Calculated properties

| compound | space group | system | method | remark | work function [eV] | measured |
|---|---|---|---|---|---|---|
| C3 Pb3 Si2 | - | As replacing Pb (As_Pb) (next to 1 C) in a sheet, 8.33% As | PBE | doubtful | 4.01 | - |
| ordered Ta₀.₅Nb₀.₅P | No. 44 | (100) facet, 10.0 Å film | PBEsol | - | 4.13 | - |
| RuPb2 | P42/mnm | (100) surface, 16.8 Å film | r²SCAN+SOC | - | 3.94 | - |
| I2 La2 Te1 | No. 166 | free-standing 2D crystal, 2 layers | PBE+D3(BJ) | - | 3.80 | - |
| lithium-intercalated graphite (LiC₆) | - | (101̄0) facet, 11.2 Å film | optB88-vdW | - | 5.84 | - |
| Mo1 Te2 | No. 11 | free-standing 2D crystal, 2 layers | LDA | - | 4.69 | Mo1 Te2 (1T' (monoclinic), P21/m): work function 4.5 eV (film, UPS) |
| B2 RuAl | No. 221 | (110) facet, 10.6 Å film | PBE | - | 4.73 | - |
| ordered NbAs₀.₅P₀.₅ | No. 44 | (100) facet, 10.1 Å film | PW91 | - | 4.35 | - |